When monoclinic ScAlN2 (C2/m) is calculated with r2SCAN meta-GGA, the volume is 9.9 Å³/atom. When AlInGa6Sb6As2 (Imm2) (-2.4% uniaxial strain along [010]) is calculated with r2SCAN meta-GGA, the energy relative to the unstrained cell is 4.369 meV/atom and the uniaxial stress, positive in tension is -2.145 GPa. When TiNbGe2 (Amm2) is calculated with DFT (PBEsol), the formation energy is -0.41 eV/atom. When monoclinic LuGaO3 (Cm) is calculated with PBE+D4, the electron effective mass is 0.40 m_e. We ran DFT (PBE) on trigonal CSi5 (P3m1) and found that its formation energy is 0.27 eV/atom. When monoclinic Ge2SiC (Cm) (+4.5% uniaxial strain along [001]) is calculated with GFN1-xTB (tight binding), the volume is 17.6 Å³/atom. We ran PBE+D3(BJ) on orthorhombic NbW2MoSe8 (Imm2) (+1.5% biaxial strain in the (010) plane) and found that its computed band gap is 0.00 eV. Experimentally, ZrSe2 (P-3m1) has a smallest direct gap of 1.61 eV. When orthorhombic ZrSe2 (Pca21) is calculated with HSE06@PBE, the computed smallest direct gap is 1.713 eV. When a freestanding sheet of Al2SeS (+3% biaxial strain in its plane) is calculated with r2SCAN meta-GGA, the computed band gap is 2.16 eV. When hexagonal InPS2 (P-6m2) is calculated with DFT (PBEsol), the density is 4.456 g/cm³, the mean distance to the nearest neighbour is 2.507 Å, the lattice constant a is 3.247 Å, the lattice constant c is 8.567 Å and the mean distance from the P site to its 6 nearest neighbours is 2.432 Å. We ran DFT (PBE) on BaYAs (I4/mmm) and found that its formation energy is -0.66 eV/atom. We ran DFT (PBEsol) on rhombohedral Sn3SiO8 (R-3) (+1% biaxial strain in the (0001) plane) and found that its lattice constant a is 6.976 Å, its lattice constant c is 8.773 Å, its density is 6.900 g/cm³, its mean distance to the nearest neighbour is 1.919 Å, its shortest distance from Si to its first shell of neighbours is 1.844 Å and its longest distance from Si to its first shell of neighbours is 1.844 Å.